PBEsol predicts that YScInN3 (P3m1) has a formation energy of -1.21 eV per atom.

PET-OMat-S (machine-learned potential) predicts that Al₄Nb₃C₆ (R3̄m) has a volume of 11.5 Å³ per atom.

PBEsol predicts that Sr3HfTiO7 (I4mm) has a density of 6.085 g/cm³, a mean distance to the nearest neighbour of 2.123 Å, a lattice constant a of 4.006 Å, a lattice constant c of 20.45 Å and a mean distance from the Hf site to its 6 nearest neighbours of 2.030 Å.

PBEsol predicts that CrFeAl₂Ge₂ (P4̄m2) ((100) plane strained biaxially by +3%, remaining dimensions unchanged) has a mean distance to the nearest neighbour of 2.538 Å, a shortest distance from Al to its first shell of neighbours of 2.587 Å and a longest distance from Al to its first shell of neighbours of 2.797 Å.

r²SCAN gives Ti₂MoN₃ (Immm) a formation energy of -1.42 eV per atom.

PBEsol gives 15R-silicon carbide (R3m) a lattice constant a of 3.080 Å, a lattice constant c of 37.79 Å, a density of 3.216 g/cm³, a mean distance to the nearest neighbour of 1.886 Å, a shortest distance from C to its first shell of neighbours of 1.885 Å and a longest distance from C to its first shell of neighbours of 1.895 Å. In experiments on it, a = 3.08, c = 37.7 Å (15-layer polytype) and the density is 3.21 g/cm³ (15R).

PBEsol gives ordered Cd₀.₂₅Zn₀.₇₅F₂ (C2/m) (remark: without LO-TO splitting) a highest zone-center phonon frequency of 494 cm⁻¹.

PBEsol predicts that NaCuZnO2 (I4mm) (at 7.5 GPa) has a volume of 11.3 Å³ per atom.

Tersoff (force field) gives ordered Ge₀.₇Si₀.₃ (R3m) (remark: without LO-TO splitting) a highest zone-center phonon frequency of 496 cm⁻¹.

GFN1-xTB (tight binding) predicts that ordered In₀.₇₅Ga₀.₂₅P₀.₇₅As₀.₂₅ (R3m) ((0001) plane strained biaxially by +2%) has a volume of 26.2 Å³ per atom.

PBEsol predicts that SnGe3Se2Te2 (Pm) has a mean electron effective mass of 0.24 electron masses.

SCAN gives ordered PbHf₀.₅Ti₀.₅O₃ (P4mm) a hole mass (harmonic mean over directions) of 0.524 m_e.